Computed values

Formula	Symmetry	Functional	Calculated band gap [eV]	experiment
AgAuO2	C2/m	HSE06	1.28	-
ThNiBeC	P4/nmm	r2SCAN	0.00	-
Cs3YBi2	Ibam	HSE06	0.96	-
SrSn3S4	Cm	an optimally tuned hybrid with spin-orbit coupling	1.82	-
CuZn2TeI3	Pmm2	HSE06+D3	1.87	-
BaCu2S2	P4_2/m	r2SCAN	1.03	BaCu2S2 (phase not stated): band gap = 2.3 eV
PbSnF6	R-3	HSE06	6.68	-
AlHF2	C2	r2SCAN+rVV10	6.43	-
K3InV2O8	P-3m1	HSE06	5.08	-
Th3P4	I-43d	HSE06 with spin-orbit coupling	0.55	band gap = 0.43 eV (Th3P4 type)
PdPb2	Fm-3m	r2SCAN+rVV10	0.00	PdPb2 (I4/mcm): band gap = 0 eV (a metal, no gap)
Rb2SiF6	Fm-3m	HSE06	9.57	-
NiCuZn	P3112	r2SCAN	0.00	-
CdI	P-3m1	r2SCAN+rVV10	2.17	-
beta-Cu2HgI4	I-42m	HSE06+D3	1.86	Cu2HgI4 (I-42m): band gap = 1.96 eV (film, optical measurement)
CdZnSeS	R3m	DD-RSH-CAM with spin-orbit coupling	2.71	Cd0.5Zn0.5S0.5Se0.5 (wurtzite, P63mc): band gap = 2.43 eV (film, 300 K, optical transmission)